DFT results

compound & space group & method & result & experiment \\
\hline
ScNi & Pm3̄m, #221 & r2SCAN & energy of cohesion 4.81 eV/atom & - \\
osmium sesquisilicide (Os₂Si₃) & Pbcn, #60 & vdW-DF3-opt2 & cell length a 11.204 Å; b-axis length 9.001 Å; lattice parameter c 5.610 Å & a = 11.094, b = 8.927, c = 5.551 Å (diffraction, on the paper's own axes) \\